DFT results

DFT-r2SCAN gives Ba4Cu2Au [P1] (P1 order) a formation energy of -0.17 eV/atom.
DFT-HSE06 gives cubic UCo₄Sn [F4̄3m] ([111] axis strained by +1.5%, remaining dimensions unchanged) a calculated band gap of 0.00 eV.
DFT-PBEsol predicts that IrCu5 [R32] (-0.75% biaxial strain in the (10-10) plane) has a density of states within about 0.2 eV of the Fermi level of 0.477 states/eV per atom, an energy relative to the unstrained cell of 1.124 meV/atom and a mean in-plane stress, positive in tension of -2.047 GPa.
DFT-PBEsol gives La2InGa [P4/mmm] a lattice constant a of 3.787 Å, a lattice constant c of 7.669 Å, a density of 6.981 g/cm³ and a mean distance to the nearest neighbour of 3.260 Å.
SevenNet-l3i5 (machine-learned potential) predicts that rhombohedral LaAuCu₂ [R3m] (remark: without LO-TO splitting) has a highest zone-center phonon of 165 cm-1.
DFT-r2SCAN predicts that KHgSe [C2/m] has a volume of 31.0 Å³/atom.
SCAN gives orthorhombic Mn₂C [Pnnm] (ε_[010] = +0.8%, uniaxial) (remark: doubtful) a volume of 10.4 Å³/atom.
DFT-PBEsol gives orthorhombic B₃P₂As [Pmm2] (under 4 GPa) (remark: doubtful) a static dielectric constant of 9.7.
PET-OMat-S (machine-learned potential) gives Ge2Bi2Te5 [P1] (P1 order with 44% unlike pairs) a formation energy of -0.12 eV/atom. Experiment gives Ge2Bi2Te5 (P-3m1) a formation enthalpy of -210 kJ/mol, or -0.2418 eV/atom (powder, 298 K, EMF of concentration cells).
DFT-PBEsol predicts that hexagonal ordered NaZnGe₀.₅Sn₀.₅ [P6̄m2] has a formation energy of -0.05 eV/atom.
TASK gives cubic NaSrPbNbO₆ [F4̄3m] a calculated band gap of 2.81 eV.
DFT-r2SCAN predicts that tetragonal CaCoAgSi₂ [I4̄m2] has a magnetic moment of 0.30 μB/atom.
DFT-PBEsol gives cubic NbMn₂Ga [Fm3̄m] an elastic Debye temperature of 477.3 K.
DFT-PBEsol gives tetragonal MgHfPtZn [P4₂/mmc] a density of states within about 0.2 eV of the Fermi level of 0.462 states/eV per atom.
DFT-r2SCAN predicts that Ba2SiO4 [P21/m] (-2.4% biaxial strain in the (100) plane) has an energy relative to the unstrained cell of 6.298 meV/atom and a mean in-plane stress, positive in tension of -2.190 GPa.
DFT-r2SCAN gives tetragonal HfTiRuCo [P4mm] a density of states within about 0.2 eV of the Fermi level of 0.715 states/eV per atom and a mean Fermi velocity of 3.100 10⁵ m/s.
MS2 predicts that orthorhombic Ti₃Co₂PdSi₃ [Amm2] has a calculated band gap of 0.00 eV.
DFT-PBEsol predicts that tetragonal Ti₆ZnSn [P4/mmm] (remark: without LO-TO splitting) has a highest zone-center phonon of 263 cm-1.
HSE06+D3(BJ) gives C6H8N2O2 [P21/c] (+2.4% biaxial strain in the (001) plane) an electron effective mass of 2.72 m_e.
DFT-PBEsol predicts that rhombohedral MgSc₂HfO₆ [R3] (remark: without LO-TO splitting) has a highest zone-center phonon of 669 cm-1.
DFT-r2SCAN predicts that tetragonal CuZrP₂ [P4/nmm] has a density of states within about 0.2 eV of the Fermi level of 0.310 states/eV per atom.
GW (G0W0@r2SCAN) predicts that tetragonal CaAl₂S₄ (calcium thioaluminate) [I422] (ε_[100] = -1.6%, uniaxial) has a calculated band gap of 5.36 eV. When unstrained CaAl2S4 (Fddd) is measured, the band gap is 4.83 eV (single crystal, 13 K, optical absorption).
rev-vdW-DF2 predicts that monoclinic NSe [P2₁/c] has a density of 4.322 g/cm³, a mean distance to the nearest neighbour of 1.829 Å, a lattice constant a of 4.427 Å, a lattice constant b of 4.760 Å, a lattice constant c of 7.173 Å and a β of the conventional cell of 109.0 °. Experiment gives NSe (monoclinic, C2/c) a density of 4.2 g/cm³.
r2SCAN+D3(BJ) gives trigonal ordered Al₄.₅Ga₁.₅N [P3̄m1] a formation energy of -0.06 eV/atom.